SevenNet-l3i5 (machine-learned potential) run on Cu15Pt (P-6m2) finished: compression modulus = 158 GPa
MACE-MPA-0 (machine-learned potential) run on Fe7Ti2 (Fmmm) finished: compression modulus = 151 GPa
MACE-MPA-0 (machine-learned potential) run on Co5Mo2Pt (Amm2) finished: compression modulus = 248 GPa
AM05+U run on NiO4Sr3 (Pm-3m) (remark: not the ground state) finished: compression modulus = 99 GPa
hybrid DFT (HSE06) run on AgAlS2 (P4_2/m) finished: compression modulus = 7 GPa
DFT (r2SCAN) run on Hf2Mn3Nb (R-3m) finished: compression modulus = 121 GPa
DFT (r2SCAN) run on Pt5SbSc (P4/mmm) finished: compression modulus = 193 GPa
HSE06+D3 run on CdSe (R-3m) finished: compression modulus = 25 GPa [measured: CdSe (wurtzite, P63mc): bulk modulus = 53 GPa]